rhombohedral Bi₂Te₃ in #166; r2SCANh; enthalpy of formation -0.27 eV atom⁻¹; vs experimental value: formation enthalpy -79.1 kJ/mol (at 298 K, by electromotive force measurements)